Computed values

According to r2SCAN, KAuBr₂ (space group Pa3̄, No. 205) has a calculated minimum direct band gap of 3.68 eV. According to HSE06, BOF (space group P3m1) has a calculated minimum direct band gap of 11.02 eV. According to HSE06, Tl₂Pb₃Se₄ (space group P3̄m1, No. 164) has a calculated minimum direct band gap of 0.55 eV. At the r2SCAN level, Rb₃Sc₂CrO₆ (space group R3̄m, No. 166) shows a calculated minimum direct band gap of 2.74 eV. At the HSE06 level, Cs₂ScInF₆ (space group Fm3̄m, No. 225) shows a calculated minimum direct band gap of 5.23 eV. At the HSE06 level, PbAu₂F₈ (space group P422, No. 89) shows a calculated minimum direct band gap of 3.92 eV, a crystal density of 4.37 g/cm^3 and a formation energy with respect to competing phases of 26 meV/atom. According to HSE06, Li₂BaSiS₄ (space group I4̄2m, No. 121) has a calculated minimum direct band gap of 3.69 eV. At the PBE level, CsAgPo (space group Cmcm, No. 63) shows a calculated minimum direct band gap of 1.43 eV. According to HSE06, NaYSe₂ (space group R3̄m, No. 166) has a calculated minimum direct band gap of 3.75 eV. According to PBE, CuB₆S₃ (space group R3̄, No. 148) has a calculated minimum direct band gap of 0.72 eV. At the r2SCANh level, Ra₂SiS₄ (space group Pnma, No. 62) shows a calculated minimum direct band gap of 3.76 eV, a calculated band-gap energy (incl. SOC) of 3.75 eV, a crystal density of 4.78 g/cm^3 and a formation energy with respect to competing phases of 53 meV/atom. At the HSE06 level, Y₂O₂S (yttrium oxysulphide) (space group Pnma, No. 62) shows a calculated minimum direct band gap of 3.83 eV. At the r2SCAN level, CsFeF3 (space group C2/c) shows a calculated minimum direct band gap of 0.60 eV. At the HSE06 level, Na₃ScO₂(N₃)₂ (space group C2/m, No. 12) shows a calculated minimum direct band gap of 5.20 eV. According to HSE06, Cu₂BeSiS₄ (space group I4̄2m, No. 121) has a calculated minimum direct band gap of 2.90 eV and a crystal density of 3.61 g/cm^3. According to r2SCAN, BaMgMn₄As₄ (space group I4̄m2, No. 119) has a calculated minimum direct band gap of 0.73 eV. According to HSE06, Li₂Be₂O₃ (space group Pnnm, No. 58) has a calculated minimum direct band gap of 7.82 eV. Experimentally, SrHI (P4/nmm) has a density of 4.43 g/cm³ (PbClF type, 298 K). According to HSEsol, SrHI (strontium hydride iodide) (space group P4/nmm, No. 129) has a calculated minimum direct band gap of 4.06 eV, a calculated band-gap energy (incl. SOC) of 3.83 eV, a crystal density of 4.67 g/cm^3 and a formation energy with respect to competing phases of -41 meV/atom. At the HSE06 level, Rb₂TlLuF₆ (space group P2₁, No. 4) shows a calculated minimum direct band gap of 5.26 eV and a crystal density of 5.25 g/cm^3. At the r2SCAN+U level, MnV₂O₇ (space group C2, No. 5) shows a calculated minimum direct band gap of 2.07 eV. As measured, BaSnS2 (P21/c) has a band gap of 2.4 eV (monoclinic). At the r2SCAN level, BaSnS₂ (space group P2₁/c, No. 14) shows a calculated minimum direct band gap of 2.08 eV. Measurements on Li3VO4 (Pmn21) find an optical gap of 3.87 eV (single crystal, UV-visible transmission edge). According to HSE06, Li₃VO₄ (lithium orthovanadate) (space group P4̄3m, No. 215) has a calculated minimum direct band gap of 6.37 eV. Experiment gives HgCr2O4 (Fd-3m) a density of 7540 kg/m³, or 7.54 g/cm³ (cubic F). At the PBE0 level, spinel mercury chromite shows a calculated minimum direct band gap of 3.84 eV and a crystal density of 7.52 g/cm^3. At the HSE06 level, CsRbSe₂ (space group P6̄2m, No. 189) shows a calculated minimum direct band gap of 2.10 eV. According to HSE06, La2TaReN6 (space group R3) has a calculated minimum direct band gap of 1.83 eV. According to HSE06, Na₂ZnO₂ (space group P2₁/c, No. 14) has a calculated minimum direct band gap of 3.12 eV. In experiments on CdAl2Se4 (I-4), the band gap is 3.08 eV (13 K, optical energy gap). According to r2SCAN+rVV10, spinel cadmium aluminum selenide has a calculated minimum direct band gap of 2.13 eV. According to HSE06, Cs4Fe2S5 (space group P-1) has a calculated minimum direct band gap of 2.85 eV. At the HSE06 level, BiCuOTe (bismuth copper oxytelluride) (space group P4/nmm, No. 129) shows a calculated minimum direct band gap of 0.78 eV and a crystal density of 8.88 g/cm^3. As measured, AgLaOS (P4/nmm) has a density of 6.3 g/cm³ (directly measured, not from X-ray cell, measured density). At the HSE06 level, AgLaOS (space group P4/nmm) shows a calculated minimum direct band gap of 2.36 eV, a crystal density of 6.50 g/cm^3 and a formation energy with respect to competing phases of -2 meV/atom. At the HSE06 level, CdBeS₂ (space group F4̄3m, No. 216) shows a calculated minimum direct band gap of 2.72 eV. At the HSE06 level, Si2O3ClF (space group P3) shows a calculated minimum direct band gap of 7.57 eV.